Computed values

Task: estimate the DFT-PBE result for rock-salt PbSe in Fm-3m.
Answer: calculated smallest valence-to-conduction band gap at the same k-point 0.251 eV
When PbSe (Fm-3m) is measured, the smallest direct gap is 0.29 eV (rocksalt, 300 K).

Q: What does PBE0@PBE give for tetragonal SrC2 in I4/mmm (+1% uniaxial strain along [110])?
A: The calculated smallest valence-to-conduction band gap at the same k-point is 4.510 eV.

Task: estimate the DFT-HSE06 result for ScPtSb in F-43m (on the lattice of ScNiSb).
Answer: calculated smallest valence-to-conduction band gap at the same k-point 2.651 eV

Task: estimate the GW (G₀W₀@PBE) result for InAlP2 in P3m1.
Answer: calculated smallest valence-to-conduction band gap at the same k-point 2.406 eV
Experiment gives In0.5Al0.5P (zincblende random alloy, F-43m) a smallest direct gap of 2.6 eV (film, low-temperature optical absorption).

Task: estimate the rSCAN result for cristobalite-like GeSe2 in I-42d.
Answer: calculated smallest valence-to-conduction band gap at the same k-point 2.203 eV
In experiments on GeSe2 (P21/c), the band gap is 2.5 eV (crystalline).

Task: estimate the DFT-PBE result for Mg2Si in Fm-3m.
Answer: calculated smallest valence-to-conduction band gap at the same k-point 1.840 eV
Experiment gives it a smallest direct gap of 2.27 eV (antifluorite, E0 transition at k = 0, tentative assignment, electroreflectance).

Task: estimate the PBE0 result for antifluorite Li2Se.
Answer: calculated smallest valence-to-conduction band gap at the same k-point 5.174 eV

Task: estimate the GW (G₀W₀@PBE) result for zinc-blende AlAs in F-43m (-2.25% biaxial strain in the (001) plane, other dimensions held).
Answer: calculated smallest valence-to-conduction band gap at the same k-point 3.345 eV
As measured, unstrained AlAs (zincblende, F-43m) has a smallest direct gap of 2.95 eV (300 K).

Task: estimate the non-SCC DFTB+LJ (tight binding) result for BN in P-6m2 (-1.5% biaxial strain in the (0001) plane).
Answer: calculated smallest valence-to-conduction band gap at the same k-point 3.977 eV
As measured, BN (hexagonal layered, P63/mmc) has a smallest direct gap of 6.36 eV (film, 300 K, photocurrent excitation spectroscopy).

Q: What does GW (G₀W₀@PBE) give for LiBeSb in P4/nmm?
A: The calculated smallest valence-to-conduction band gap at the same k-point is 1.417 eV.

Q: What does GW (G₀W₀@PBEsol) give for 3C-SiC in F-43m (+3% biaxial strain in the (110) plane, other dimensions held)?
A: The calculated smallest valence-to-conduction band gap at the same k-point is 5.192 eV.
Experiment gives unstrained SiC (cubic, F-43m) a smallest direct gap of 6.0 eV (300 K).

Task: estimate the r2SCAN+D3(BJ) result for antifluorite Na2Se in Fm-3m (+1% biaxial strain in the (001) plane).
Answer: calculated smallest valence-to-conduction band gap at the same k-point 2.676 eV

Task: estimate the DFT (LDA) result for RbLaS2 in R-3m (on the lattice of KLaS2).
Answer: calculated smallest valence-to-conduction band gap at the same k-point 2.423 eV

Task: estimate the GW (G₀W₀@PBE) result for Janus SnSSe in P3m1 (+1% biaxial strain in the (0001) plane).
Answer: calculated smallest valence-to-conduction band gap at the same k-point 1.523 eV

Q: What does PBE0@PBE give for β-cristobalite-like CO2?
A: The calculated smallest valence-to-conduction band gap at the same k-point is 11.06 eV.

Q: What does DFT-HSE06 give for Ge3Si in P-4m2 (+1.5% uniaxial strain along [001])?
A: The calculated smallest valence-to-conduction band gap at the same k-point is 1.327 eV.

Task: estimate the GLLB-SC result for rock-salt LiCl in Fm-3m.
Answer: calculated smallest valence-to-conduction band gap at the same k-point 10.63 eV
Experimentally, it has a band gap of 9.5 eV (rock-salt, approximate).

Task: estimate the DFT-PBEsol result for InAlN2 in R3m (on the lattice of GaAlN2).
Answer: calculated smallest valence-to-conduction band gap at the same k-point 1.273 eV
When Al0.5In0.5N (alloy, wurtzite, P63mc) is measured, the optical gap is 2.56 eV (film, sputtered on sapphire, degenerate n-type 10^20-10^21 cm-3, Burstein-Moss shifted).

Q: What does PBE+SOC give for ZnO in F-43m?
A: The calculated smallest valence-to-conduction band gap at the same k-point is 0.804 eV.
Experiment gives ZnO (F-43m) a band gap of 3.27 eV (zinc blende).

Task: estimate the GW (G₀W₀@PBE) result for cubic ZnS (-0.5% uniaxial strain along [111]).
Answer: calculated smallest valence-to-conduction band gap at the same k-point 3.355 eV
In the lab, unstrained ZnS (zincblende, F-43m) shows a band gap of 3.8 eV (direct).

Task: estimate the TPSS result for ScAlN2 in P3m1 (+2.4% biaxial strain in the (0001) plane, other dimensions held).
Answer: calculated smallest valence-to-conduction band gap at the same k-point 3.044 eV

Q: What does DFT-PBEsol give for vacancy-ordered double perovskite Cs2PtCl6 in Fm-3m?
A: The calculated smallest valence-to-conduction band gap at the same k-point is 1.957 eV.
As measured, Cs2PtCl6 (Fm-3m) has an optical gap of 2.16 eV (powder).

Task: estimate the vdW-DF-C09 result for InBPSb in R3m.
Answer: calculated smallest valence-to-conduction band gap at the same k-point 0.691 eV

Task: estimate the DFT-HSE06 result for K2NaAlF6 in Fm-3m.
Answer: calculated smallest valence-to-conduction band gap at the same k-point 9.419 eV

Q: What does HSE06@PBE give for InGaAlP3 in P3m1?
A: The calculated smallest valence-to-conduction band gap at the same k-point is 1.945 eV.

Q: What does DFT-HSE06 give for Al3NP2 in P3m1 (-0.8% biaxial strain in the (11-20) plane)?
A: The calculated smallest valence-to-conduction band gap at the same k-point is 0.940 eV.

Task: estimate the WC result for In2AlP2As in P3m1.
Answer: calculated smallest valence-to-conduction band gap at the same k-point 0.923 eV

Task: estimate the GW (G₀W₀@PBE) result for NbCoSn half-Heusler.
Answer: calculated smallest valence-to-conduction band gap at the same k-point 1.390 eV

Task: estimate the GW (G₀W₀@PBE) result for wurtzite CdS in P63mc.
Answer: calculated smallest valence-to-conduction band gap at the same k-point 2.039 eV
Experimentally, it has a band gap of 2.42 eV (bulk).

Task: estimate the HSE06@PBE result for cubic SrF2 in Fm-3m (-0.8% biaxial strain in the (001) plane).
Answer: calculated smallest valence-to-conduction band gap at the same k-point 9.213 eV

Task: estimate the DFT-r2SCAN result for zinc-blende GaAs in F-43m.
Answer: calculated smallest valence-to-conduction band gap at the same k-point 0.936 eV
When it is measured, the band gap is 1.42 eV (300 K, bulk).

Q: What does rev-vdW-DF2 give for periclase (MgO)?
A: The calculated smallest valence-to-conduction band gap at the same k-point is 4.596 eV.
Experimentally, MgO (Fm-3m) has a band gap of 7.7 eV (approximate).